Calculated properties

| crystal | space group | case | measured | functional | remark | result |
|---|---|---|---|---|---|---|
| GaB2P3 | Cm | S substituting for P (site 2 of 6), 1 in 12 | - | r²SCAN | - | calculated largest gap near EF 0.347 eV; calculated ε(lowest unoccupied) − ε(highest occupied) 0.000 eV |
| ScVO4 | #63 | Ta-for-vanadium substitution, substituted fraction x = 1/6 | undoped ScVO4 (I41/amd): optical gap = 3.49 eV (77 K, lowest band of the luminescence excitation spectrum) | HSE | - | calculated largest gap near EF 4.812 eV; calculated ε(lowest unoccupied) − ε(highest occupied) 4.812 eV |
| Mg2Al2Se3Te2 | #164 | neutral Se monovacancy (4-fold site), 36-atom supercell | - | rVV10 | - | calculated largest gap near EF 1.401 eV; calculated ε(lowest unoccupied) − ε(highest occupied) 1.401 eV |
| kesterite Cu2ZnGeS4 | - | Ni-for-Ge substitution, substituted fraction x = 1/5 | undoped Cu2ZnGeS4 (kesterite, I-4): optical gap = 1.85 eV (powder, 298 K, direct-transition Tauc plot, synthesized with 5% sulfur excess, diffuse reflectance) | HSE | - | calculated largest gap near EF 0.798 eV; calculated ε(lowest unoccupied) − ε(highest occupied) 0.000 eV; total spin magnetic moment of the cell 2 μ_B; largest local magnetic moment (spin contribution) 1.504 μ_B |
| Ca3SnF2 | #63 | Ag-for-Ca substitution (4-fold site), substituted fraction x = 1/12 | - | HSE | - | calculated largest gap near EF 1.093 eV; calculated ε(lowest unoccupied) − ε(highest occupied) 0.000 eV |
| MgMnVP2O8F2 | P-1 | - | - | HSE | doubtful | calculated largest gap near EF 1.508 eV |
| MgCd2S3 | P3m1 | - | - | WC | - | calculated largest gap near EF 1.413 eV; calculated ε(lowest unoccupied) − ε(highest occupied) 1.413 eV |
| AcScO3 | Imma | - | - | r²SCAN | - | calculated largest gap near EF 4.608 eV; calculated ε(lowest unoccupied) − ε(highest occupied) 4.608 eV |
| ordered HfS1.6Se0.4 | #156 | - | HfS1.6Se0.4 (alloy, P-3m1): band gap = 1.73 eV (300 K, optical absorption edge) | HSE06+D3(BJ) | - | calculated largest gap near EF 1.335 eV; calculated ε(lowest unoccupied) − ε(highest occupied) 1.335 eV |
| GaAl6P4As3 | #44 | Si-for-P substitution (site 2 of 2), substituted fraction x = 1/8 | - | HSE | - | calculated largest gap near EF 1.397 eV; calculated ε(lowest unoccupied) − ε(highest occupied) 0.000 eV |
| Al6P3AsSb2 | #6 | neutral Sb monovacancy (site 2 of 2), 24-atom supercell | - | ωB97X | - | calculated largest gap near EF 4.637 eV; calculated ε(lowest unoccupied) − ε(highest occupied) 4.637 eV; total spin magnetic moment of the cell 1 μ_B; largest local magnetic moment (spin contribution) 0.071 μ_B |
| In5Ga2PSb6 | #160 | - | - | B3LYP | - | calculated largest gap near EF 0.226 eV; calculated ε(lowest unoccupied) − ε(highest occupied) 0.226 eV |
| In3Ga3SSe5 | - | Pb-for-Ga substitution (next to 1 In, 2 S and 1 Se) in a sheet, substituted fraction x = 1/9 | - | DFT-LDA | - | calculated largest gap near EF 0.623 eV; calculated ε(lowest unoccupied) − ε(highest occupied) 0.000 eV |
| BaSr2O3 | Immm | Ca substituting for Ba, 11.1% Ca | - | HSE | - | calculated largest gap near EF 3.934 eV; calculated ε(lowest unoccupied) − ε(highest occupied) 3.934 eV |
| CuAlTe2 | I-42d | Re substituting for Cu, 1 in 10 | undoped CuAlTe2 (chalcopyrite, I-42d): band gap = 2.06 eV (300 K) | r²SCAN | - | calculated largest gap near EF 0.557 eV; calculated ε(lowest unoccupied) − ε(highest occupied) 0.000 eV |
| Ge2BiSbSe5 | #8 | neutral Bi antisite on the Sb site, 36-atom supercell | - | HSE | - | calculated largest gap near EF 0.454 eV; calculated ε(lowest unoccupied) − ε(highest occupied) 0.454 eV |
| RbNbCl6 | #166 | Cs-for-Rb substitution, 25% Cs substitution | - | HSE | - | calculated largest gap near EF 3.269 eV; calculated ε(lowest unoccupied) − ε(highest occupied) 3.269 eV |
| ScAl2CNO | #166 | Lu-for-Sc substitution (next to 6 C), substituted fraction x = 1/6 | - | PBE0 | - | calculated largest gap near EF 1.647 eV; calculated ε(lowest unoccupied) − ε(highest occupied) 1.647 eV |
| rhombohedral LaAlO3 | #167 | Pb-for-Al substitution, 25% Pb substitution | undoped LaAlO3 (perovskite, R-3c): band gap = 5.6 eV | GGA-PBEsol | doubtful: the moment doesn't fit the electron count, so bands are partly filled on this k-mesh | calculated largest gap near EF 2.045 eV; calculated ε(lowest unoccupied) − ε(highest occupied) 0.000 eV |
| LiMgInO3 | Imm2 | S substituting for O (site 3 of 3), 1 in 15 | - | HSE | - | calculated largest gap near EF 3.643 eV; calculated ε(lowest unoccupied) − ε(highest occupied) 3.643 eV |
| triclinic CaGe2O5 | - | C-for-O substitution (site 4 of 5), 5% C substitution | - | r2SCAN+D3(BJ)-ATM | - | calculated largest gap near EF 2.473 eV; calculated ε(lowest unoccupied) − ε(highest occupied) 2.473 eV |
| paratellurite (TeO2) | - | Br-for-O substitution, substituted fraction x = 1/16 | undoped TeO2 (P41212): optical gap = 3.5 eV | r2SCAN+D3(BJ) | - | calculated largest gap near EF 1.518 eV; calculated ε(lowest unoccupied) − ε(highest occupied) 0.722 eV |
| wurtzite CdS | P63mc | Ca substituting for Cd, 1 in 18 | undoped CdS (P63mc): band gap = 2.42 eV (bulk) | HSE | - | calculated largest gap near EF 2.304 eV; calculated ε(lowest unoccupied) − ε(highest occupied) 2.304 eV |
| InSiTe3 | #162 | - | - | r2SCAN+D3(BJ) | - | calculated largest gap near EF 0.671 eV; calculated ε(lowest unoccupied) − ε(highest occupied) 0.671 eV |
| Pb3SnTe4 | Cmmm | neutral Pb vacancy (site 2 of 2), 32-atom cell | - | HSE | - | calculated largest gap near EF 0.856 eV; calculated ε(lowest unoccupied) − ε(highest occupied) 0.000 eV |
| MgCd6Se3Te4 | #160 | neutral Te monovacancy (site 3 of 4), 42-atom supercell | - | HSE | - | calculated largest gap near EF 1.283 eV; calculated ε(lowest unoccupied) − ε(highest occupied) 1.283 eV |
| Zn2CrAl3O8 | #166 | Co-for-Cr substitution, substituted fraction x = 1/4 | - | HSE | doubtful: the run may have ended in a false, metastable or unconverged electronic or spin state | calculated largest gap near EF 2.576 eV; calculated ε(lowest unoccupied) − ε(highest occupied) 2.576 eV; total spin magnetic moment of the cell 13 μ_B; largest local magnetic moment (spin contribution) 3.189 μ_B |
| Ge11Si | #5 | - | - | HSE | - | calculated largest gap near EF 0.782 eV; calculated ε(lowest unoccupied) − ε(highest occupied) 0.782 eV |
| Cd3O2S | #9 | Zn-for-Cd substitution (next to 3 O), substituted fraction x = 1/18 | - | HSE | - | calculated largest gap near EF 1.181 eV; calculated ε(lowest unoccupied) − ε(highest occupied) 1.181 eV |
| Ga4NP2As | P-4m2 | - | - | mBJ | - | calculated largest gap near EF 1.161 eV; calculated ε(lowest unoccupied) − ε(highest occupied) 1.161 eV |
| In3AlP2As2 | #38 | Sn-for-In substitution (site 2 of 2), substituted fraction x = 1/12 | - | r²SCAN | - | calculated largest gap near EF 0.789 eV; calculated ε(lowest unoccupied) − ε(highest occupied) 0.000 eV |
| Th3P4 | #220 | Se-for-P substitution, substituted fraction x = 1/16 | undoped Th3P4 (I-43d): band gap = 0.44 eV (experimental value quoted from Schoenes et al.) | HSE | - | calculated largest gap near EF 0.635 eV; calculated ε(lowest unoccupied) − ε(highest occupied) 0.000 eV |